First-principles data

DFT-r2SCAN gives L12 Rh3Ti a DOS within ~0.2 eV of EF of 0.817 states/eV per atom, an average Fermi velocity of 4.423 10⁵ m/s, a directionally averaged bare plasma frequency of 6.166 eV and a direction-averaged ρλ of 7.194 10⁻¹⁶ Ω m².
DFT-PBEsol predicts that zinc-blende CdSe [F-43m] has a νH of 0.363, a polycrystalline longitudinal sound velocity of 3.560 km/s, a transverse wave speed cT in a polycrystalline solid of 1.648 km/s and a Debye temperature ΘD from the average sound velocity of 181.8 K. In experiments on CdSe (P63mc), the Poisson's ratio is 0.37, the longitudinal speed of sound is 3.68 km/s (polycrystal, 295 K, ultrasonic pulse-echo), the transverse speed of sound is 1.54 km/s (300 K) and the Debye temperature is 181.7 K (at 0 K).
PET-OMat-S (machine-learned potential) gives Ti2VC2N [I4mm] a G_Hill of 177.2 GPa, a Young's modulus (Voigt–Reuss–Hill average) of 434.9 GPa, a second-order elastic constant C11 of 506.2 GPa, a second-order elastic constant C12 of 177.1 GPa, a second-order elastic constant C13 of 128.1 GPa and a second-order elastic constant C33 of 509.8 GPa.
GLLB-SC predicts that AgNCO [R3m] (in the unit cell of NaNCO) has an electron band mass of 0.68 m0.